DFT results

Experimentally, PdSi (Pnma) has a volume of 14.51 Å³/atom (diffraction). When PdSi [P4/nmm] is calculated with DFT (r2SCAN), the volume per atom is 14.2 Å³/atom. When CSi2N4 [P21/m] is calculated with DFT (PBE) (remark: doubtful: it includes the strain energy of another functional's geometry), the formation energy per atom is -0.37 eV per atom. When Ni8CoFe3 [P2/m] ((010) in-plane biaxial strain of +3%, no out-of-plane cell relaxation) is calculated with MACE-MPA-0 (machine-learned potential), the E(ε) − E(0) is 25.65 meV per atom and the mean in-plane stress σ∥ (positive = tensile) is 11.38 GPa. We ran r²SCAN+rVV10 on MoWTe4 [P-6m2] and found that its frequency of the lowest Γ-point optical mode (negative values denote imaginary frequencies) is 21.98 1/cm. When NiCoSi2 [Pmc21] (biaxially strained by -1.6% in the (001) plane) is calculated with DFT (PBE), the electronic DOS in a window of about ±0.2 eV centered on the Fermi energy is 0.352 states/eV per atom. When Al8Co4Sc [I4/mmm] (biaxially strained by +0.8% in the (110) plane) is calculated with DFT (PBEsol), the electronic DOS in a window of about ±0.4 eV centered on the Fermi energy is 0.650 states/eV per atom, the E(ε) − E(0) is 1.526 meV per atom and the mean in-plane stress σ∥ (positive = tensile) is 2.292 GPa. We ran PBE0@PBE on RbAsF6 [R-3] and found that its calculated minimum direct band gap is 8.999 eV. When FeCr2O4 [Fd-3m] is calculated with AM05 (remark: doubtful), the electronic DOS in a window of about ±0.4 eV centered on the Fermi energy is 0.469 states/eV per atom and the spin polarization near EF is 84.91 %. We ran rev-vdW-DF2 on TiB2 [P6/mmm] (same cell size and shape as HfB2) and found that its electronic DOS in a window of about ±0.2 eV centered on the Fermi energy is 0.156 states/eV per atom and its Fermi velocity averaged over the Fermi surface is 4.217 10⁵ m/s. As measured, unstrained TiO2 (anatase, I41/amd) has a hole mass of 0.8 m_e (298 K). We ran RPBE on anatase (TiO2) ((110) in-plane biaxial strain of +1%, no out-of-plane cell relaxation) (remark: doubtful) and found that its orientationally averaged effective hole mass (harmonic average) is 1.534 m_0. In the lab, Fe2Ni (alloy, Fm-3m) shows a bulk modulus of 101.6 GPa (298 K, adiabatic). We ran MACE-MPA-0 (machine-learned potential) on Fe2Ni [Fm-3m] and found that its B0 is 119 GPa. We ran PET-OMAD-S+D3(BJ) (machine-learned potential) on Al2SeS [P-6m2] and found that its frequency of the lowest Γ-point optical mode (negative values denote imaginary frequencies) is -92.03 1/cm. We ran HSE06@PBE on CaHfTa2O8 [P2] and found that its calculated minimum direct band gap is 5.968 eV. When CaSrS2 [R-3m] is calculated with DFT-LDA, the B0 is 63 GPa. When Ca3MnGe2O8 [C2/c] is calculated with PBE+U, the formation energy per atom is -2.72 eV per atom. When GaFeSr2F9 [P21] is calculated with DFT (r2SCAN), the net spin moment is 0.31 μB per atom.